First-principles data

crystal  symmetry  theory  remark  magnetic moment per atom [μB/atom]  observed
RaAc<sub>2</sub>AgO<sub>5</sub>  P4/mbm, no. 127  r2SCAN meta-GGA  the magnetic order is undecided  0.1  -
LiAlP<sub>2</sub>S<sub>6</sub>  P312, no. 149  r2SCAN meta-GGA  -  0.0  -
MgNi<sub>3</sub>C  Pm-3m, no. 221  GGA-PBE  -  0.0  -
Ba<sub>2</sub>Mg(BO<sub>3</sub>)<sub>2</sub>  R-3m, no. 166  GGA-PBE  -  0.0  -
Rb<sub>3</sub>I  Pm-3m, no. 221  rev-vdW-DF2  -  0.0  -
UPS  P4/nmm  GGA-PBEsol  the magnetic order is undecided  0.7  saturation moment per atom 0.3467 μB (5 K, spontaneous moment from easy-axis magnetisation)
MoAl3  C2/m  GGA-PBE  -  0.0  -
Li<sub>2</sub>LaLuSn<sub>2</sub>  P-3m1, no. 164  r2SCAN meta-GGA  -  0.0  -
Bi2Ir2O7  Fd-3m  r2SCAN meta-GGA  -  0.0  -
VMo<sub>3</sub>O<sub>6</sub>  R3, no. 146  r2SCAN+U  -  0.1  -
Cr<sub>2</sub>WMoO<sub>8</sub>  C2, no. 5  r2SCAN meta-GGA  -  0.0  -
Ba<sub>4</sub>Cu<sub>3</sub>MnO<sub>12</sub>  Im-3m, no. 229  r2SCAN meta-GGA  -  0.0  -